Relaxed structures from a DFT study of interstitial Na in As2Se3 (P21/c)

They can include metastable forms and reference structures, such as a clean host or a free molecule. Learned potentials proposed many of the starting structures, and made any amorphous part.

A periodic cell (As24NaSe36, charge +1), relaxed in r2SCAN+rVV10:
61
Lattice="0 9.9959 0 0.1042 0 12.0943 12.9675 0 0.0064" pbc="T T T"
Na 2.188 0.022 0.055
As 8.149 6.737 0.227
As 12.404 6.76 0.243
As 3.871 6.606 0.295
Se 4.581 8.723 1.188
Se 8.76 8.814 1.248
Se 12.968 8.802 1.38
Se 6.291 2.036 1.494
Se 10.621 2.087 1.492
Se 1.948 2.398 1.497
Se 2.275 5.949 2.01
Se 6.675 5.899 1.993
Se 10.894 5.926 1.963
As 6.082 8.025 2.972
As 10.286 8.046 2.966
As 1.682 8.066 2.993
As 4.888 3.076 3.217
As 9.188 3.074 3.208
As 0.428 3.166 3.268
Se 4.242 0.947 4.156
Se 8.625 0.936 4.188
Se 12.925 0.971 4.171
Se 4.632 7.046 4.669
Se 8.892 7.03 4.687
Se 0.309 7.072 4.715
Se 6.438 3.806 4.916
Se 10.742 3.837 4.906
Se 2.057 3.858 4.913
As 7.134 1.749 5.928
As 2.725 1.764 5.869
As 11.406 1.764 5.914
As 1.75 8.266 6.321
As 6.04 8.257 6.282
As 10.312 8.266 6.274
Se 2.42 6.174 7.28
Se 6.693 6.182 7.294
Se 11.012 6.209 7.284
Se 4.167 2.957 7.476
Se 8.555 2.985 7.515
Se 12.81 2.978 7.528
Se 0.233 9.079 8.038
Se 4.524 9.056 8.025
Se 8.82 9.077 8.014
As 4.048 6.867 8.926
As 8.252 6.939 8.99
As 12.559 6.949 8.983
As 2.79 1.967 9.199
As 7.158 1.97 9.235
As 11.361 1.996 9.225
Se 2.199 4.085 10.181
Se 6.564 4.093 10.239
Se 10.765 4.119 10.207
Se 2.529 7.645 10.695
Se 6.824 7.927 10.71
Se 11.152 7.983 10.704
Se 4.47 1.23 10.817
Se 8.687 1.2 10.95
Se 12.867 1.304 11.008
As 0.602 3.424 11.893
As 5.047 3.268 11.956
As 9.294 3.275 11.975

A periodic cell (As24NaSe36, charge -1), relaxed in r2SCAN+rVV10 with forces of up to 0.10 eV/Å left:
61
Lattice="0 9.9959 0 0.1042 0 12.0943 12.9675 0 0.0064" pbc="T T T"
As 7.988 6.711 0.129
As 12.303 6.789 0.142
As 3.583 6.923 0.119
Na 3.675 4.08 0.958
Se 8.646 8.775 1.178
Se 4.309 8.895 1.22
Se 12.854 8.888 1.165
Se 1.853 1.908 1.432
Se 10.709 1.979 1.454
Se 6.529 1.561 1.551
Se 6.401 5.87 1.812
Se 1.999 6.114 1.843
Se 10.825 5.899 1.867
As 5.891 7.985 2.846
As 10.193 8.019 2.864
As 1.455 8.225 2.881
As 5.114 2.734 3.155
As 0.546 2.994 3.218
As 9.268 2.983 3.151
Se 8.784 0.876 4.23
Se 4.331 0.786 4.342
Se 12.939 0.931 4.287
Se 4.472 6.999 4.554
Se 8.791 7.026 4.581
Se 0.151 7.107 4.602
Se 2.273 3.828 4.733
Se 10.858 3.902 4.733
Se 6.536 3.731 4.803
As 2.809 1.836 5.944
As 11.33 1.906 5.947
As 7.305 1.765 6.008
As 5.921 8.22 6.146
As 1.599 8.285 6.198
As 10.162 8.303 6.195
Se 6.483 6.149 7.225
Se 2.247 6.2 7.192
Se 10.835 6.215 7.209
Se 8.698 3.053 7.408
Se 12.823 3.106 7.467
Se 4.203 3.011 7.589
Se 8.626 9.136 7.827
Se 4.447 9.073 7.885
Se 13.028 9.086 7.913
As 8.1 6.845 8.875
As 3.797 6.959 8.883
As 12.394 6.952 8.881
As 11.369 2.057 9.16
As 2.704 2.023 9.271
As 7.08 2.307 9.524
Se 6.998 4.591 10.17
Se 10.937 4.154 10.269
Se 2.209 4.127 10.382
Se 2.27 7.941 10.546
Se 6.757 7.972 10.614
Se 10.981 7.961 10.604
Se 8.888 1.248 10.81
Se 12.955 1.169 10.797
Se 3.985 0.826 10.885
As 5.566 2.514 11.674
As 0.545 3.173 11.94
As 9.398 3.245 11.969

A periodic cell (As24NaSe36, charge +1), relaxed in r2SCAN+rVV10 with forces of up to 0.13 eV/Å left:
61
Lattice="0 9.9959 0 0.1042 0 12.0943 12.9675 0 0.0064" pbc="T T T"
As 3.817 6.632 0.229
As 8.135 6.683 0.172
As 12.405 6.729 0.185
Na 2.244 9.986 0.204
Se 4.59 8.72 1.143
Se 8.766 8.75 1.201
Se 12.921 8.787 1.309
Se 6.234 1.982 1.463
Se 10.58 2.002 1.471
Se 1.915 2.412 1.488
Se 6.627 5.847 1.909
Se 10.912 5.865 1.902
Se 2.253 5.956 1.954
As 6.073 7.971 2.916
As 10.295 7.974 2.911
As 1.651 8.073 2.925
As 4.856 3.042 3.188
As 9.134 2.99 3.179
As 0.402 3.165 3.262
Se 4.195 0.918 4.117
Se 12.901 0.952 4.13
Se 8.553 0.855 4.151
Se 8.914 6.947 4.634
Se 4.605 7.009 4.603
Se 0.297 7.065 4.649
Se 6.415 3.756 4.882
Se 10.667 3.762 4.892
Se 2.045 3.851 4.896
As 2.701 1.748 5.851
As 7.062 1.682 5.888
As 11.363 1.689 5.88
As 6.024 8.209 6.221
As 10.326 8.198 6.215
As 1.722 8.263 6.264
Se 2.39 6.182 7.248
Se 11.035 6.151 7.241
Se 6.645 6.137 7.255
Se 4.146 2.924 7.467
Se 8.483 2.897 7.488
Se 12.762 2.906 7.496
Se 8.823 9.001 7.944
Se 0.202 9.047 7.988
Se 4.522 9.065 7.952
As 3.996 6.908 8.898
As 8.242 6.876 8.925
As 12.562 6.912 8.945
As 2.739 1.95 9.183
As 7.085 1.896 9.212
As 11.354 1.898 9.209
Se 6.532 4.034 10.202
Se 10.745 4.016 10.191
Se 2.156 4.079 10.155
Se 6.842 7.887 10.647
Se 2.496 7.737 10.659
Se 11.137 7.947 10.653
Se 4.399 1.213 10.819
Se 8.62 1.123 10.922
Se 12.914 1.239 10.969
As 9.26 3.187 11.948
As 5.011 3.252 11.929
As 0.558 3.386 11.86

A periodic cell (As24NaSe36, charge +1), relaxed in r2SCAN+rVV10:
61
Lattice="0 9.9959 0 0.1042 0 12.0943 12.9675 0 0.0064" pbc="T T T"
As 3.805 6.717 0.105
As 8.063 6.743 0.08
As 12.48 6.785 0.131
Se 4.468 8.79 1.116
Se 8.724 8.802 1.11
Se 0.207 8.869 1.099
Se 1.898 2.036 1.365
Se 6.319 1.956 1.39
Se 10.558 2.035 1.422
Se 2.263 5.935 1.84
Se 6.585 5.875 1.811
Se 10.951 5.952 1.834
As 1.813 8.131 2.748
As 6.016 8 2.807
As 10.3 8.069 2.783
As 4.89 2.952 3.094
As 9.105 3.01 3.119
As 0.542 3.051 3.093
Se 4.291 0.857 4.149
Se 8.537 0.89 4.124
Se 12.902 0.942 4.098
Se 4.587 7.011 4.517
Se 8.935 7.016 4.52
Se 0.274 7.364 4.49
Se 2.246 3.784 4.681
Se 6.391 3.783 4.805
Se 10.624 3.744 4.878
As 11.347 1.651 5.821
As 2.789 1.752 5.846
As 7.044 1.737 5.871
Na 0.058 5.024 5.959
As 6.007 8.228 6.111
As 10.273 8.273 6.143
As 1.741 8.398 6.179
Se 2.41 6.286 7.124
Se 6.66 6.182 7.17
Se 10.88 6.256 7.304
Se 12.796 2.719 7.496
Se 4.158 2.975 7.467
Se 8.464 2.956 7.464
Se 8.744 9.104 7.848
Se 0.18 9.132 7.897
Se 4.531 9.075 7.87
As 3.953 6.965 8.887
As 8.174 6.985 8.881
As 12.554 7.025 8.917
As 7.071 1.948 9.19
As 2.75 1.951 9.191
As 11.268 1.93 9.257
Se 2.151 4.082 10.158
Se 6.479 4.068 10.183
Se 10.788 4.109 10.174
Se 2.523 7.962 10.587
Se 6.751 7.983 10.585
Se 11.158 8.008 10.63
Se 4.302 1.171 10.868
Se 8.653 1.194 10.866
Se 12.885 1.192 10.894
As 4.998 3.214 11.912
As 0.608 3.271 11.856
As 9.272 3.263 11.904

A periodic cell (As24NaSe36, charge -1), relaxed in r2SCAN+rVV10 with forces of up to 0.18 eV/Å left:
61
Lattice="0 9.9959 0 0.1042 0 12.0943 12.9675 0 0.0064" pbc="T T T"
As 3.868 6.774 0.11
As 8.036 6.736 0.198
Se 0.142 8.493 0.95
Se 4.429 8.797 1.259
Se 8.6 8.703 1.425
Se 6.403 1.962 1.54
Se 2.026 2.06 1.517
Se 10.762 2.329 1.484
Se 2.382 5.767 1.784
Se 6.472 5.835 1.872
Se 10.556 5.553 1.977
Na 11.38 9.896 2.578
As 1.638 7.86 2.714
As 5.948 7.933 2.948
As 10.032 7.555 3.074
As 0.702 3.221 3.246
As 5.012 2.987 3.267
As 9.412 3.34 3.288
Se 4.325 0.895 4.256
Se 8.938 0.926 4.317
Se 0.23 1.091 4.353
Se 0.234 6.985 4.497
Se 4.523 6.946 4.665
Se 6.583 3.706 4.943
Se 2.303 3.908 4.928
Se 11.032 3.976 4.894
Se 8.67 6.796 4.865
As 7.307 1.622 5.931
As 2.862 1.819 5.982
As 11.562 1.843 6.015
As 1.512 8.372 6.083
As 5.977 8.186 6.212
As 10.302 8.187 6.284
Se 1.998 6.35 7.337
Se 6.592 6.165 7.354
Se 12.767 9.447 7.37
Se 11.047 6.2 7.48
Se 8.6 2.931 7.576
Se 4.329 2.998 7.564
Se 12.941 3.125 7.626
Se 4.44 9.084 7.88
Se 8.765 9.076 7.959
As 3.763 6.993 8.853
As 8.197 6.961 8.985
As 12.493 7.266 9.13
As 7.214 1.899 9.298
As 2.9 1.985 9.266
As 11.55 2.031 9.279
Se 6.605 4.023 10.288
Se 2.375 4.106 10.278
Se 10.801 4.135 10.26
Se 2.539 8.025 10.662
Se 6.771 7.994 10.681
Se 10.861 8.132 10.688
Se 4.429 1.141 10.953
Se 8.775 1.138 10.996
Se 0.123 1.27 10.957
As 12.193 6.551 11.855
As 5.097 3.171 12.024
As 0.812 3.323 11.986
As 9.303 3.272 11.962

A periodic cell (As48NaSe72, charge +1), relaxed in r2SCAN+rVV10:
121
Lattice="0.1042 9.9959 12.0943 -0.1042 9.9959 -12.0943 -12.9675 9.9959 -0.0064" pbc="T T T"
Se -2.503 12.069 -10.64
Se -6.413 15.879 -10.194
As -11.383 17.967 -9.193
As -3.923 13.051 -8.912
Se -0.181 10.944 -7.95
Se -4.493 10.918 -7.936
Se -12.774 16.999 -7.469
Se -8.447 17.013 -7.505
Se -6.673 13.799 -7.232
Se -2.347 13.811 -7.226
As -1.697 11.742 -6.198
As -5.983 11.753 -6.197
As -10.355 21.743 -6.223
As -2.766 8.245 -5.904
As -11.37 18.254 -5.884
As -7.061 18.254 -5.897
Se -2.075 6.2 -4.867
Se -10.715 16.198 -4.858
Se -6.406 16.2 -4.863
Se -2.1 16.203 -4.864
Se -8.942 12.999 -4.639
Se -4.56 12.999 -4.624
Se -0.293 12.96 -4.597
Se -8.943 22.934 -4.61
Se -4.256 9.079 -4.165
Se -12.898 19.092 -4.185
Se -8.581 19.091 -4.185
Se -4.26 19.1 -4.177
As -4.828 6.947 -3.188
As -0.515 6.976 -3.183
As -0.531 16.939 -3.183
As -9.149 16.971 -3.178
As -4.839 16.976 -3.186
As -10.333 12.031 -2.915
As -5.961 11.995 -2.9
As -1.698 11.954 -2.864
As -10.344 21.907 -2.879
As -6.024 21.941 -2.864
Se -2.339 4.121 -1.908
Se -10.932 14.145 -1.917
Se -6.545 14.117 -1.89
Se -2.271 14.081 -1.872
Se -10.91 24.035 -1.899
Se -6.245 7.932 -1.459
Se -1.926 7.992 -1.462
Se -10.57 17.983 -1.464
Se -6.251 17.984 -1.461
Se -1.926 17.967 -1.448
Se -8.652 11.269 -1.311
Se -4.435 11.198 -1.202
Se -0.13 11.176 -1.193
Se -8.762 21.151 -1.205
Se -4.442 21.186 -1.185
Se -0.224 1.307 -1.127
As -3.822 3.263 -0.156
As -8.057 13.298 -0.167
As -12.507 13.415 -0.207
As -12.427 23.223 -0.168
As -8.125 23.205 -0.159
As -3.78 13.244 -0.144
Na -10.806 10.011 -0.004
As -4.862 16.752 0.138
As -4.823 6.741 0.151
As -0.519 6.795 0.154
As -0.586 16.7 0.16
As -9.185 16.769 0.156
As -9.109 26.583 0.191
Se -8.423 8.701 1.122
Se -4.203 8.809 1.18
Se -12.851 18.845 1.193
Se -8.513 18.82 1.186
Se -4.208 18.798 1.197
Se 0.009 18.73 1.303
Se -6.719 12.029 1.441
Se -2.392 12.009 1.455
Se -11.05 12.357 1.463
Se -11.042 22.01 1.451
Se -6.719 22.005 1.456
Se -2.029 5.932 1.874
Se -6.371 15.914 1.866
Se -2.097 15.878 1.884
Se -10.703 15.959 1.887
Se -10.681 25.849 1.901
As -6.898 8.003 2.89
As -2.622 8.054 2.858
As -6.946 18.041 2.858
As -2.682 17.999 2.895
As -11.268 18.087 2.866
As -3.804 13.017 3.179
As -12.551 13.133 3.249
As -8.113 13.057 3.178
As -12.464 23.021 3.166
As -8.128 23.021 3.178
Se -8.735 10.932 4.136
Se -4.384 10.894 4.172
Se -0.063 10.903 4.178
Se -8.715 20.901 4.172
Se -4.026 7.035 4.586
Se -8.351 17.035 4.59
Se -4.083 16.995 4.618
Se -12.668 17.059 4.597
Se -10.898 23.795 4.845
Se -10.906 13.828 4.876
Se -6.543 13.791 4.858
Se -2.239 13.795 4.856
As -5.899 11.733 5.894
As -1.583 11.741 5.89
As -10.242 21.74 5.871
As -2.642 8.265 6.194
As -11.258 18.25 6.211
As -6.948 18.252 6.191
Se -10.601 16.17 7.208
Se -6.301 16.183 7.221
Se -4.514 12.963 7.502
Se -0.199 12.983 7.499
Se -12.774 19.065 7.946
Se -8.463 19.055 7.942
As -8.959 16.869 8.836
As -1.644 11.998 9.197
Se -6.511 14.068 10.214
Se -10.46 17.653 10.62

A periodic cell (As48NaSe72, charge -1), relaxed in r2SCAN+rVV10:
121
Lattice="0.1042 9.9959 12.0943 -0.1042 9.9959 -12.0943 -12.9675 9.9959 -0.0064" pbc="T T T"
Se -2.407 11.98 -10.662
Se -6.448 15.847 -10.264
As -11.389 17.998 -9.25
As -3.797 13.003 -8.914
Se -4.329 10.884 -7.913
Se -0.084 10.915 -7.854
Se -12.789 17.011 -7.505
Se -8.437 16.965 -7.531
Se -2.175 13.852 -7.331
Se -6.502 13.755 -7.205
As -1.654 11.837 -6.159
As -10.259 21.793 -6.202
As -5.769 11.743 -6.084
As -2.774 8.283 -5.902
As -11.375 18.246 -5.93
As -6.997 18.212 -5.949
Se -2.096 6.233 -4.859
Se -2.147 16.199 -4.876
Se -6.544 16.149 -4.821
Se -10.722 16.22 -4.835
Se -4.319 12.951 -4.675
Se -0.189 13.056 -4.612
Se -8.819 12.951 -4.479
Se -8.54 19.14 -4.267
Se -4.363 19.092 -4.266
Se -4.31 9.095 -4.189
Se -12.901 19.122 -4.229
As -4.867 6.956 -3.22
As -0.539 7.029 -3.189
As -4.904 16.802 -3.186
As -0.58 16.939 -3.206
As -9.144 17.061 -3.203
As -1.592 12.034 -2.869
As -10.238 21.975 -2.875
As -5.923 21.978 -2.861
As -10.356 11.983 -2.818
As -5.966 12.297 -2.547
Se -6.084 14.584 -1.902
Se -10.809 24.082 -1.853
Se -2.23 4.122 -1.842
Se -2.096 14.145 -1.815
Se -10.83 14.105 -1.72
Se -6.268 7.947 -1.475
Se -1.969 8.048 -1.489
Se -1.971 17.937 -1.455
Se -6.217 17.974 -1.465
Se -10.6 18.175 -1.539
Se -0.112 1.183 -1.24
Se -9.109 10.768 -1.195
Se -4.166 11.255 -1.241
Se -12.96 21.204 -1.229
Se -8.658 21.176 -1.215
Se -4.342 21.173 -1.212
As -7.498 12.439 -0.424
As -3.724 3.221 -0.123
As -12.472 13.204 -0.138
As -3.607 13.247 -0.094
As -12.342 23.234 -0.135
As -8.031 23.207 -0.112
As -4.853 6.706 0.099
As -0.543 6.856 0.118
As -4.878 16.726 0.147
As -0.56 16.721 0.144
As -9.251 17.023 0.095
As -9.201 26.641 0.14
Na -9.165 14.168 0.919
Se -4.196 8.757 1.146
Se -8.559 8.72 1.167
Se -0.016 8.927 1.208
Se -4.272 18.793 1.219
Se -12.857 28.772 1.17
Se -8.524 18.955 1.256
Se -11.067 11.942 1.424
Se -6.397 11.496 1.527
Se -2.202 11.999 1.499
Se -10.942 22.013 1.484
Se -6.626 21.988 1.486
Se -2.015 5.908 1.828
Se -6.481 15.885 1.821
Se -10.863 16.156 1.792
Se -2.067 15.906 1.887
Se -10.721 25.851 1.879
As -6.952 7.967 2.825
As -2.669 7.995 2.861
As -6.977 17.992 2.88
As -2.667 18.036 2.861
As -11.396 18.223 2.896
As -7.835 12.676 3.087
As -12.395 13.005 3.199
As -3.666 12.98 3.181
As -12.315 23.046 3.224
As -7.991 23.012 3.249
Se -12.929 20.941 4.239
Se -8.634 10.748 4.275
Se -4.18 10.874 4.259
Se -8.625 20.905 4.258
Se -4.073 6.988 4.576
Se -8.428 16.999 4.572
Se -4.047 17.019 4.601
Se -12.717 17.099 4.602
Se -10.677 13.808 4.721
Se -6.442 13.698 4.773
Se -2.147 13.837 4.862
Se -10.743 23.814 4.901
As -5.747 11.716 5.939
As -1.505 11.802 5.939
As -10.111 21.769 5.983
As -2.717 8.28 6.192
As -7.015 18.212 6.169
As -11.295 18.271 6.222
Se -10.666 16.172 7.187
Se -6.312 16.152 7.191
Se -8.74 13.01 7.487
Se -4.434 13.044 7.518
Se -0.127 13.058 7.524
Se -8.462 19.027 7.936
Se -12.817 19.083 7.943
As -9.085 16.878 8.878
As -1.568 12.021 9.2
Se -6.414 14.083 10.264
Se -10.551 17.762 10.618

A periodic cell (As24NaSe36, charge +1), relaxed in r2SCAN+rVV10 with forces of up to 0.12 eV/Å left:
61
Lattice="0 9.9959 0 0.1042 0 12.0943 12.9675 0 0.0064" pbc="T T T"
As 8.197 6.633 0.156
As 3.908 6.69 0.155
As 12.611 6.752 0.197
Se 8.845 8.735 1.105
Se 4.637 8.782 1.086
Se 0.269 8.886 1.081
Se 1.854 2.135 1.306
Se 6.153 2.01 1.358
Se 10.498 2.01 1.382
Se 6.684 5.871 1.902
Se 2.369 6.032 1.935
Se 11.1 5.963 1.961
As 1.961 8.287 2.715
As 6.133 8.026 2.844
As 10.401 8.099 2.835
As 8.953 2.919 3.034
As 0.49 3.131 3.011
As 4.783 3.067 3.075
Se 8.38 0.801 4.046
Se 12.852 1.035 4.009
Se 4.121 0.958 4.062
Se 9.036 7.034 4.573
Se 4.664 7.085 4.561
Se 0.473 7.708 4.562
Se 2.106 3.884 4.689
Se 6.332 3.769 4.795
Se 10.318 3.644 4.891
Na 12.539 5.204 5.011
As 11.302 1.629 5.773
As 6.917 1.671 5.8
As 2.647 1.815 5.799
As 6.131 8.195 6.203
As 10.376 8.259 6.229
As 1.955 8.461 6.348
Se 2.453 6.25 7.135
Se 6.784 6.096 7.163
Se 11.062 6.194 7.256
Se 8.355 2.803 7.44
Se 4.076 2.945 7.434
Se 12.671 2.876 7.382
Se 4.702 8.992 8.007
Se 8.868 9.003 7.966
Se 0.281 9.095 8.004
As 4.032 6.842 8.888
As 8.311 6.837 8.891
As 12.699 6.927 8.919
As 2.634 1.932 9.132
As 11.255 1.902 9.148
As 6.958 1.823 9.177
Se 6.412 3.981 10.107
Se 10.679 4.036 10.104
Se 2.039 4.082 10.057
Se 6.892 7.814 10.615
Se 2.63 7.874 10.603
Se 11.253 7.867 10.645
Se 8.561 1.107 10.85
Se 12.845 1.198 10.829
Se 4.15 1.175 10.859
As 4.877 3.244 11.834
As 9.186 3.192 11.84
As 0.511 3.302 11.773

A periodic cell (As24NaSe36, charge -1), relaxed in r2SCAN+rVV10:
61
Lattice="0 9.9959 0 0.1042 0 12.0943 12.9675 0 0.0064" pbc="T T T"
As 8.028 6.751 0.048
As 12.442 6.843 0.121
As 3.695 7.041 0.077
Se 0.083 8.896 1.159
Se 4.052 8.994 1.236
Se 6.145 5.73 1.306
Se 8.625 8.717 1.266
Se 6.291 1.973 1.478
Se 1.918 2.115 1.468
Se 10.597 2.063 1.494
Se 10.917 5.932 1.825
Se 2.17 5.977 1.77
As 10.39 8.046 2.838
As 1.74 8.118 2.772
Na 6.342 9.074 2.92
As 4.913 3.037 3.217
As 9.13 3.029 3.199
As 0.556 3.152 3.204
As 6.41 5.978 3.61
Se 4.212 0.896 4.212
Se 8.674 0.853 4.23
Se 12.936 1.016 4.199
Se 0.233 7.023 4.514
Se 4.502 7.234 4.532
Se 9.061 7.164 4.654
Se 2.177 3.88 4.839
Se 6.485 3.613 4.931
Se 10.657 3.855 4.882
As 2.764 1.822 5.926
As 11.419 1.829 5.921
As 7.146 1.471 6.015
As 1.613 8.222 6.109
As 5.984 8.254 6.17
As 10.509 8.331 6.245
Se 2.206 6.199 7.222
Se 6.628 6.167 7.216
Se 11.046 6.245 7.264
Se 8.473 2.882 7.524
Se 4.221 3.01 7.501
Se 12.797 3.076 7.515
Se 4.441 9.104 7.833
Se 8.827 9.097 7.855
Se 0.182 9.16 7.872
As 8.226 6.96 8.841
As 3.762 7.024 8.88
As 12.602 7.051 8.939
As 2.782 2.038 9.212
As 11.41 2.037 9.239
As 7.112 1.872 9.27
Se 6.524 4.005 10.23
Se 10.769 4.134 10.249
Se 2.241 4.155 10.257
Se 6.829 8.011 10.528
Se 2.338 8.135 10.47
Se 11.12 8.058 10.613
Se 4.265 1.142 10.887
Se 8.711 1.159 10.948
Se 12.985 1.294 10.914
As 4.987 3.167 11.946
As 0.662 3.354 11.939
As 9.272 3.246 11.968

A periodic cell (As48NaSe72, charge -1), relaxed in r2SCAN+rVV10:
121
Lattice="0.1042 9.9959 12.0943 -0.1042 9.9959 -12.0943 -12.9675 9.9959 -0.0064" pbc="T T T"
Se -2.496 11.997 -10.612
Se -6.475 15.847 -10.287
As -11.398 18.001 -9.268
As -3.909 13.02 -8.907
Se -4.476 10.907 -7.853
Se -0.161 10.922 -7.888
Se -8.473 16.936 -7.555
Se -12.83 17.024 -7.548
Se -6.67 13.817 -7.23
Se -2.358 13.8 -7.227
As -6.036 11.768 -6.162
As -1.671 11.759 -6.168
As -10.311 21.707 -6.174
As -11.384 18.232 -5.955
As -7.068 18.155 -5.941
As -2.56 8.326 -5.828
Se -1.994 6.221 -4.873
Se -10.765 16.17 -4.923
Se -6.434 16.113 -4.847
Se -2.124 16.132 -4.838
Se -8.952 12.966 -4.575
Se -4.633 12.957 -4.564
Se -0.296 13 -4.567
Se -8.893 22.927 -4.584
Se -8.589 19.05 -4.26
Se -4.263 19.032 -4.256
Se -12.843 19.094 -4.2
Se -4.176 9.086 -4.15
As -4.798 6.934 -3.245
As -0.419 6.972 -3.169
As -4.859 16.937 -3.218
As -9.264 16.981 -3.196
As -0.558 16.962 -3.182
As -1.71 11.973 -2.854
As -10.347 21.964 -2.876
As -10.356 11.947 -2.844
As -6.023 11.896 -2.849
As -6.029 21.858 -2.806
Se -2.297 4.065 -1.854
Se -10.949 24.08 -1.857
Se -6.628 13.994 -1.831
Se -10.893 14.065 -1.826
Se -2.339 14.07 -1.827
Se -10.716 18.061 -1.609
Se -6.232 7.904 -1.512
Se -1.894 7.96 -1.485
Se -6.258 18.03 -1.545
Se -1.969 17.989 -1.46
Se -0.124 1.188 -1.175
Se -8.791 11.095 -1.206
Se -4.433 11.13 -1.197
Se -0.149 11.189 -1.183
Se -8.865 21.137 -1.156
Se -4.442 21.134 -1.118
As -8.158 23.203 -0.171
As -3.797 3.22 -0.126
As -8.121 13.118 -0.097
As -12.435 13.233 -0.129
As -3.848 13.185 -0.114
As -12.474 23.238 -0.143
As -4.835 6.7 0.101
As -0.476 6.756 0.129
As -4.955 16.743 0.051
As -0.583 16.736 0.128
As -9.22 16.968 0.095
As -9.202 26.691 0.119
Se -12.852 28.779 1.15
Se -8.526 8.75 1.155
Se -4.203 8.746 1.162
Se -12.86 18.811 1.172
Se -8.853 18.929 1.237
Se -6.77 15.637 1.337
Se -4.367 18.705 1.277
Se -6.727 11.848 1.474
Se -11.051 11.99 1.47
Se -2.432 11.969 1.481
Se -11.089 22.007 1.468
Se -6.742 22.054 1.481
Se -2.021 5.861 1.816
Se -10.737 15.9 1.787
Se -10.732 25.869 1.837
Se -2.09 15.904 1.866
As -6.957 7.961 2.825
As -2.617 7.964 2.826
As -11.212 18.029 2.789
As -2.627 18.034 2.855
Na -6.625 19.101 2.985
As -8.065 12.933 3.23
As -3.883 12.924 3.218
As -12.405 13.041 3.207
As -12.498 23.004 3.195
As -8.158 23.078 3.192
As -6.55 15.953 3.638
Se -8.713 10.798 4.233
Se -4.35 10.76 4.218
Se -0.102 10.889 4.2
Se -8.775 20.949 4.162
Se -4.025 6.945 4.55
Se -12.704 16.933 4.533
Se -8.434 17.291 4.557
Se -3.963 17.177 4.68
Se -6.499 13.556 4.942
Se -10.802 13.778 4.855
Se -2.326 13.761 4.88
Se -10.925 23.794 4.864
As -1.623 11.723 5.923
As -10.264 21.754 5.928
As -5.871 11.41 5.997
As -2.621 8.171 6.147
As -11.361 18.154 6.132
As -6.982 18.288 6.219
Se -6.293 16.187 7.183
Se -10.757 16.134 7.259
Se -4.541 12.813 7.533
Se -0.223 12.962 7.516
Se -8.546 19.045 7.92
Se -12.856 19.063 7.87
As -9.135 16.907 8.874
As -1.608 11.941 9.251
Se -6.5 14.013 10.222
Se -10.501 17.926 10.626
